GaInO6Sc2 (R-3); AM05; compression modulus 138 GPa
AgGaInNaTe4 (I-4); PET-OMat-S+D3(BJ) (machine-learned potential); compression modulus 34 GPa
AgCu9 (C2/m); DFT-PBEsol; compression modulus 161 GPa
MoRu2Ni2 (Fmm2); DFT-r2SCAN; compression modulus 273 GPa
Cu6Zn5Ge (P2/m); PET-OMat-S (machine-learned potential); compression modulus 105 GPa
BaLa5Sb6 (C2/m); DFT-PBEsol; compression modulus 51 GPa
AgAu3Ta6 (Amm2); DFT-PBEsol (remark: doubtful: it relaxed to a cell whose proportions differ from the given one's by over 8%); compression modulus 209 GPa
Co8Cu2Ni (C2/m); EAM (force field); compression modulus 169 GPa
AlTi2V3 (Amm2); DFT-r2SCAN; compression modulus 145 GPa
Ba2Hf3O8 (C2/m); DFT-PBEsol; compression modulus 114 GPa
AlCdCuHgSe4 (I-4); MACE-MPA-0 (machine-learned potential); compression modulus 49 GPa
Pb3ZnSSe3 (Amm2); PET-OMAD-S (machine-learned potential); compression modulus 38 GPa
Zn2InAl2 (I4/mmm); PET-OMat-S (machine-learned potential); compression modulus 55 GPa
Cu5Ni6Pt3 (Cm); PET-OMat-S (machine-learned potential); compression modulus 185 GPa
Ba2SnSiS6 (C2); MACE-MPA-0 (machine-learned potential); compression modulus 27 GPa
NiCu6 (C2/m); MACE-MPA-0 (machine-learned potential); compression modulus 138 GPa
Ge5SiTa10 (I422); DFT-HSE06; compression modulus 221 GPa
Pt5Ni4 (C2/m); PET-OMat-S (machine-learned potential); compression modulus 215 GPa
Sn5SrTe6 (C2/m); SevenNet-0 (machine-learned potential); compression modulus 37 GPa
S4TaW (Pmma); r2SCAN+D3(BJ); compression modulus 60 GPa
Al2Mg2Se3Te2 (P-3m1); rVV10; compression modulus 35 GPa
NiSi2Zr (Cmcm); DFT-PBEsol; compression modulus 171 GPa
GeLa6Se5 (C2/m); PET-OMAD-S (machine-learned potential); compression modulus 72 GPa
Hf3Ti4C7 (R-3m); PET-MAD-S 1.6 (machine-learned potential); compression modulus 227 GPa
AlGa2N2P (P63mc); PET-MAD-S 1.6 (machine-learned potential); compression modulus 142 GPa
CdPb3S5Sn (R3m); MACE-MPA-0 (machine-learned potential); compression modulus 54 GPa
plutonium monoselenide (Fm-3m); rVV10; compression modulus 63 GPa; vs expt.: bulk modulus = 98 GPa (high-pressure experiment)
RuSb2Y (P4/nmm); PET-MAD-S 1.6 (machine-learned potential); compression modulus 84 GPa
Al3La2Zn2 (Cmcm); HSEsol; compression modulus 69 GPa
BCrMgY2 (P4/mmm); MACE-MPA-0 (machine-learned potential); compression modulus 58 GPa
Cd2Hg2S7SeZn4 (Pm); PET-OMAD-S (machine-learned potential); compression modulus 64 GPa
CaMgF4 (I41md); PET-OMat-S+D3(BJ) (machine-learned potential); compression modulus 78 GPa